Crystal & Symmetry & Case & Functional & Remark & Result & expt. \\
\hline
marcasite-type RuAs2 & Pnnm & - & r2SCAN+rVV10 & - & heat of formation -0.47 eV per atom & - \\
galena (PbS) & Fm3̄m & - & HSE06 & - & Debye temperature 233 K & Debye temperature 229 K (rock salt, 300 K) \\
cesium silver vanadium sulfide (Cs₂AgVS₄) & Fddd & - & rVV10 & - & cell length a 5.873 Å; lattice constant b 13.961 Å; c-axis length 23.930 Å & a = 5.846, b = 13.943, c = 24.241 Å (on the paper's own axes) \\
bromargyrite (AgBr) & - & - & optB88-vdW & - & heat of formation -0.34 eV per atom & formation enthalpy -100.4 kJ/mol, or -0.5203 eV/atom (298.15 K) \\
barium yttrium copper oxide (Ba₂YCu₄O₈) & Cmmm & - & revTPSS & - & elastic tensor component C33 201 GPa; elastic tensor component C44 19.4 GPa; elastic tensor component C66 57.5 GPa & - \\
europium indium arsenide (EuIn₂As₂) & P6₃/mmc & - & PBEsol & - & speed of sound for longitudinal waves 3.66 km/s; S-wave velocity V_S 2.05 km/s; Debye temperature 227 K & - \\
rock-salt MgS & - & - & PET-OMATPES (a learned potential that was trained on r2SCAN), at its own relaxed structure and not DFT's & - & heat of formation -1.67 eV per atom & formation enthalpy -84.39 kcal/mol, or -1.83 eV/atom (298 K) \\
B3 BeSe & - & - & r2SCAN-L & - & cell length a 5.166 Å & a = 5.13 Å (sphalerite) \\
α-Sm & R-3m & - & revTPSS & - & cell length a 3.603 Å; c-axis length 25.992 Å & a = 3.62, c = 26.249 Å (rhombohedral, Sm type, hexagonal axes) \\
lutetium silicide (LuSi) & Cmcm & - & BEEF-vdW & - & heat of formation -0.75 eV per atom & - \\
V₂AlC MAX phase & P6₃/mmc & - & PBE+D3 & - & elastic tensor component C33 352 GPa; elastic tensor component C44 166 GPa; elastic tensor component C66 139 GPa & - \\
cesium potassium manganese fluoride (Cs₂KMnF₆) & Fm3̄m & - & revPBE & - & volume per atom 20.9 Å³ per atom & - \\
rock-salt NaBr & Fm3̄m & structure relaxed with r2SCAN+rVV10 & G0W0 from r2SCAN & - & computed min. direct gap 7.35 eV & band gap 7.4 eV \\
scheelite-type SrMoO₄ & - & - & PBEsol & the highest polar mode's & zone-centre transverse optical phonon frequency 802 cm^-1 & - \\
ferroselite (FeSe₂) & - & - & HSE06 & - & computed band gap E_g 1.95 eV & band gap 0.9 eV \\
intermetallic ScNi & Pm3̄m & - & r2SCAN+rVV10 & - & volume per atom 15.4 Å³ per atom & volume 15.94 Å³/atom (diffraction) \\
iron germanide (Fe₂Ge₃) & P4̄c2 & - & rev-vdW-DF2 & - & heat of formation -0.14 eV per atom & - \\
Cs₃Sb₂Br₉ & P3̄m1 & - & BEEF-vdW & - & cell length a 8.212 Å; c-axis length 10.078 Å & a = 7.902, c = 9.712 Å (layered vacancy-ordered perovskite, 300 K, powder XRD) \\
Ba₃Bi₂TeO₉ & P3̄c1 & - & revTPSS & - & cell length a 6.216 Å; c-axis length 14.809 Å & a = 6.183, c = 14.864 Å (diffraction) \\
gadolinium orthoferrite (GdFeO₃) & - & - & revPBE & the highest polar mode's & zone-centre transverse optical phonon frequency 487 cm^-1 & - \\
half-Heusler HfCoSb & - & - & r2SCAN+D3 & - & elastic tensor component C33 312 GPa; elastic tensor component C44 83.4 GPa; elastic tensor component C66 83.4 GPa & - \\
rhenium phosphide (Re₂P) & Pnma & - & optB86b-vdW & - & heat of formation -0.29 eV per atom & - \\
thallium niobium sulfide (Tl₄Nb₂S₁₁) & P1̄ & - & HSEsol & - & cell length a 7.830 Å; lattice constant b 8.909 Å; c-axis length 13.100 Å; interaxial angle alpha 72.61 deg; β 88.90 deg; lattice angle γ 85.25 deg & - \\
InBr & Cmcm & - & SCAN & - & volume per atom 32.5 Å³ per atom & volume 32.67 Å³/atom (diffraction) \\